InLiSn (F-43m): theory against experiment

### Lattice constant a
| source | value | notes |
|---|---|---|
| DFT-r2SCAN | 6.492 Å | calculated |
| experiment | 6.676 Å | powder, diffraction |

### Volume
| source | value | notes |
|---|---|---|
| DFT-HSE06 | 22.73 Å³/atom | calculated |
| r²SCAN+rVV10 | 22.49 Å³/atom | calculated |
| DFT-r2SCAN | 22.8 Å³/atom | calculated |
| PET-OMat-S (machine-learned potential) | 23.44 Å³/atom | calculated |
| HSEsol | 21.94 Å³/atom | calculated |
| WC | 22.38 Å³/atom | calculated |
| OFR2 | 22.22 Å³/atom | calculated |
| DFT-PBEsol | 22.21 Å³/atom | calculated |
| experiment | 24.80 Å³/atom | diffraction |